Computed values

optB88-vdW gives tetragonal Na3SbS4 (space group P-421c) a V/N of 23 A^3/atom. In the lab, Na3SbS4 (P-421c) shows a volume of 23.39 Å³/atom (diffraction).
r²SCAN+rVV10 gives wurtzite copper(I) hydride a calculated minimum direct energy gap of 1.65 eV.
r²SCAN0 predicts that beta-uranyl oxide (space group P2₁) has a formation energy of -3.4 eV/atom. In the lab, it shows a formation enthalpy of -1225 kJ/mol (β, 298 K).
B3LYP predicts that δ-caesium lead iodide has a calculated band gap of 3.7 eV.
RPBE predicts that PdCrO2 (space group R-3m) has an elastic stiffness c33 of 422 GPa, an elastic stiffness c44 of 46.2 GPa and an elastic stiffness c66 of 65.4 GPa.
RPBE predicts that caesium silver antimony chloride double perovskite (space group Fm3̄m) has a lattice parameter a of 11.169 angstrom. Measurements on it find a = 10.664 Å (213 K, diffraction).
AM05 gives Ru2Si3 (space group Pbcn) a formation energy of -0.7 eV/atom.
vdW-DF-cx predicts that orthorhombic vanadia (space group Pmmn) has a lattice parameter a of 3.542 angstrom, a b-axis length of 11.572 angstrom and a lattice constant c of 4.339 angstrom. In the lab, it shows a = 11.51, c = 4.37 Å (single crystal, on the paper's own axes).
optB88-vdW gives K2Sn2S5 (space group C2/c) a formation energy of -0.9 eV/atom.
r²SCAN+rVV10 gives Pb2MnO4 (space group P-421c) a formation energy of -1.7 eV/atom.
r²SCAN predicts that C15 TaV2 (space group Fd-3m) has a μ_spin(Ta) of 0.00 μB and a μ_spin(V) of 0.00 μB.
HSEsol predicts that NaCl-type rubidium iodide has an aggregate shear modulus of 5.48 GPa, a polycrystalline elastic modulus E of 14.2 GPa, a polycrystalline Poisson's ratio ν of 0.290, an elastic stiffness c11 of 27.7 GPa, an elastic stiffness c12 of 3.0 GPa and an elastic stiffness c13 of 3.0 GPa. Measurements on RbI (Fm-3m) find a shear modulus of 5.03 GPa (NaCl structure, polycrystal, 298 K, Voigt-Reuss-Hill average of single-crystal constants, from single-crystal elastic constants), a Young's modulus of 13 GPa (polycrystal, 298 K), a Poisson's ratio of 0.298 (rock salt, 300 K, Hill average of measured single-crystal constants, ultrasonic pulse), a C11 of 25.56 GPa (cubic, single crystal, 300 K) and a C12 of 3.776 GPa (300 K).
optB88-vdW predicts that LaRu₄Sb₁₂ (space group Im3̄) has a bulk elastic modulus of 93 GPa. When it is measured, the bulk modulus is 98 GPa (filled skutterudite).
RPBE predicts that chalcopyrite copper gallium ditelluride has a V/N of 29 A^3/atom.
revPBE+D3 predicts that thallium lead triiodide (TlPbI₃) (space group Cmcm) (remark: D3 may have made this false) has a lattice parameter a of 4.656 angstrom, a b-axis length of 14.986 angstrom and a lattice constant c of 12.130 angstrom. In the lab, it shows a = 4.622, b = 14.871, c = 11.814 Å (295 K, powder X-ray diffraction, on the paper's own axes).
BLYP gives strontium boride (SrB₆) (space group Pm3̄m) a calculated minimum direct energy gap of 0.08 eV. In the lab, SrB6 (Pm-3m) shows a band gap of 1.15 eV (cubic hexaboride, single crystal, ARPES).
LAK gives Ba4Ru3O10 (space group Cmce) a formation energy of -2.2 eV/atom.
LAK predicts that Mn₇SiO₁₂ (space group I4₁/acd) has a lattice parameter a of 9.522 angstrom and a lattice constant c of 18.853 angstrom. Experiment gives it a = 9.371, c = 18.847 Å (braunite, X-ray diffraction).
r²SCAN0 predicts that AuTeI (space group P21/c) has a lattice parameter a of 7.774 angstrom, a b-axis length of 7.796 angstrom, a lattice constant c of 7.236 angstrom and a unit cell parameter beta of 106.94 °. Measurements on it find a = 7.313, b = 7.624, c = 7.255 Å (crystal structure determination, on the paper's own axes).
BLYP gives rock-salt ytterbium(II) sulfide (space group Fm3̄m) (remark: the same as without the splitting, since it is a metal in BLYP) a frequency of the highest optical mode at Γ with LO–TO splitting of 184 cm⁻¹. In the lab, YbS (Fm-3m) shows a zone-centre LO phonon of 272 cm⁻¹ (IR).
vdW-DF3-opt2 predicts that alpha-tungsten monoboride has a bulk elastic modulus of 352 GPa. Experiment gives it a bulk modulus of 381 GPa (powder, radial X-ray diffraction in a diamond anvil cell to 36 GPa).
PBE+D3 predicts that cubic aluminium arsenide has an elastic stiffness c33 of 109 GPa, an elastic stiffness c44 of 53.2 GPa and an elastic stiffness c66 of 53.2 GPa. Experimentally, it has a C44 of 57.2 GPa (zinc blende, 300 K).
r²SCAN+D4 gives Heusler Ni₂NbGa a lattice parameter a of 5.919 angstrom. In the lab, it shows a = 5.956 Å (experimental value quoted from Waki et al.).
r²SCAN gives CuAl2-type iron digermanide an energy of cohesion of 4.04 eV/atom.